{"compound": "Eu3GeO", "space_group": "Imma", "method": "r²SCAN", "largest atomic moment [μB]": 6.67, "magnetisation [T]": 2.06, "size of the spin polarisation at Fermi level [%]": 100, "lead of parallel spins over the best other order [meV per magnetic atom]": 22}
{"compound": "orthorhombic BCa2N", "space_group": "Cmcm", "method": "r²SCAN", "largest atomic moment [μB]": 0.22, "magnetisation [T]": 0.00, "size of the spin polarisation at Fermi level [%]": 0.00, "lead of parallel spins over the best other order [meV per magnetic atom]": -10}
{"compound": "monoclinic Ag8In7Se8Te8Zr", "space_group": "C2", "method": "r²SCAN+rVV10", "remark": "the magnetic order is undecided", "largest atomic moment [μB]": 0.40, "magnetisation [T]": 0.01, "size of the spin polarisation at Fermi level [%]": 82, "lead of parallel spins over the best other order [meV per magnetic atom]": 1}
{"compound": "tetragonal Al3Fe4Mn", "space_group": "P4/mmm", "method": "r²SCAN", "remark": "the magnetic order is undecided", "largest atomic moment [μB]": 3.51, "magnetisation [T]": 0.46, "size of the spin polarisation at Fermi level [%]": 26, "lead of parallel spins over the best other order [meV per magnetic atom]": -24}
{"compound": "monoclinic CuSc2Si2", "space_group": "C2/m", "method": "r²SCAN", "remark": "the magnetic order is undecided", "largest atomic moment [μB]": 0.14, "magnetisation [T]": 0.06, "size of the spin polarisation at Fermi level [%]": 36}
{"compound": "tetragonal C5Ta4", "space_group": "I4/m", "method": "r²SCAN", "remark": "the magnetic order is undecided", "largest atomic moment [μB]": 0.23, "magnetisation [T]": 0.00, "size of the spin polarisation at Fermi level [%]": 0.00, "lead of parallel spins over the best other order [meV per magnetic atom]": -3.6}
{"compound": "orthorhombic Al2O5V", "space_group": "Cmcm", "method": "r²SCAN+U", "remark": "the magnetic order is undecided", "largest atomic moment [μB]": 0.79, "magnetisation [T]": 0.15, "lead of parallel spins over the best other order [meV per magnetic atom]": 0.0}
{"compound": "tetragonal Cr2CuO4", "space_group": "I41/amd", "method": "r²SCAN+rVV10", "largest atomic moment [μB]": 2.29, "magnetisation [T]": 0.00, "lead of parallel spins over the best other order [meV per magnetic atom]": -5, "measured": "ordered moment = 2.61 μB (for Cr, the total of its ferrimagnetic and antiferromagnetic components, at 2 K, by neutron diffraction, on a powder), saturation moment per atom = 0.071 μB (tetragonal spinel (c/a < 1), approximate)"}
{"compound": "orthorhombic Ag3Gd", "space_group": "Pmmn", "method": "r²SCAN", "largest atomic moment [μB]": 7.15, "magnetisation [T]": 0.00, "size of the spin polarisation at Fermi level [%]": 0.00, "lead of parallel spins over the best other order [meV per magnetic atom]": -14}
{"compound": "GdRu2B2", "space_group": "Fddd", "method": "r²SCAN", "remark": "the magnetic order is undecided", "largest atomic moment [μB]": 7.01, "magnetisation [T]": 1.14, "size of the spin polarisation at Fermi level [%]": 10, "lead of parallel spins over the best other order [meV per magnetic atom]": 0.0}
{"compound": "rhombohedral MnO3Zn", "space_group": "R-3", "method": "HSE", "largest atomic moment [μB]": 2.62, "magnetisation [T]": 0.72}
{"compound": "triclinic Ba15LiSn8Te24", "space_group": "P1", "method": "HSEsol", "remark": "the magnetic order is undecided", "largest atomic moment [μB]": 0.15, "magnetisation [T]": 0.01}